DFT results

When MoPt7 (space group P-6m2) is calculated with HISS, the atomic volume is 15.0 A^3/atom.
When Hg1 Mg3 Se8 Zn4 (space group P3m1) ((0001) in-plane biaxial strain of -2%) is calculated with DFT-r2SCAN, the strain energy is 6.760 meV/atom and the mean in-plane stress σ∥ (positive = tensile) is -2.191 GPa.
When Al4 Co2 Cu1 Ni1 (space group Pmm2) is calculated with HISS, the density of states N(E) averaged over approximately EF ± 0.2 eV is 0.146 states/eV per atom.
We ran MACE-MPA-0 (machine-learned potential) on Pu1 Zn2 (space group Fd3̄m) and found that its ΔEf is -0.24 eV/atom.
We ran HSE12 on chalcopyrite AgAlSe2 (space group I-42d) and found that its calculated energy band gap is 2.60 eV. In experiments on AgAlSe2 (I-42d), the band gap is 2.55 eV.
We ran GFN1-xTB (tight binding) on Al8 As5 P1 Sb2 (space group R3m) and found that its atomic volume is 22.5 A^3/atom.
When Ca2 Hf1 O4 (space group I4/mmm) is calculated with DFT-HSE06, the atomic volume is 14.1 A^3/atom.
When Pb1 S4 Sr3 (space group P4/mmm) is calculated with DFT-PBEsol, the bulk modulus is 55 GPa.
We ran SOGGA on Ga1 O4 Ta1 (space group P1) (remark: doubtful: it includes the strain energy of another functional's geometry) and found that its ΔEf is -2.41 eV/atom.
We ran DFT-r2SCAN on Co1 Sc1 Zn1 (space group Imma) (ε_biax = +2% in the (100) plane, all other strains zero) and found that its mean nearest-neighbor separation is 2.617 Å, its shortest Co–neighbor distance in the first coordination shell is 2.507 Å and its maximum first-shell Co–neighbour separation r_max is 2.982 Å.
When Co3 Fe3 Ni2 (space group P4mm) is calculated with DFT-r2SCAN, the density of states N(E) averaged over approximately EF ± 0.2 eV is 0.560 states/eV per atom, the spin polarization near EF is -51.41 % and the maximum local spin moment is 3.158 Bohr magnetons.
We ran DFT-PBEsol on Ga1 Ir1 (space group Pnma) and found that its 589 nm reflectivity is 55.20 %, its refractive index at a wavelength of 589 nm is 3.414, its k (589 nm) is 3.316, its refractive index at a wavelength of 193 nm is 2.353 and its k (193 nm) is 2.341.
When Cu1 La2 Pd1 Si4 (space group Amm2) (with the lattice vectors of La₂NiCuSi₄) is calculated with MS-B86bl, the density of states N(E) averaged over approximately EF ± 0.2 eV is 0.268 states/eV per atom.
We ran DFT-r2SCAN on P1 Sc5 Se4 (space group I4/m) (under uniaxial strain of -0.8% in the [100] direction) and found that its calculated energy band gap is 0.00 eV.
When wurtzite GaP (space group P6₃mc) (P = 6 GPa) is calculated with DFT-HSE06, the unit cell dimension a is 3.770 Å, the c-axis length is 6.220 Å, the density is 4.368 g/cc, the mean nearest-neighbor separation is 2.314 Å, the shortest P–neighbor distance in the first coordination shell is 2.314 Å and the maximum first-shell P–neighbour separation r_max is 2.324 Å. Measurements on GaP (P63mc) find a = 3.842, c = 6.335 Å (nanostructure, synchrotron X-ray diffraction). Measurements on GaP (zincblende, F-43m) at ambient pressure find a density of 4.13 g/cm³ (300 K).
We ran BEEF-vdW on stannite Ag₂ZnGeSe₄ and found that its calculated energy band gap is 0.00 eV.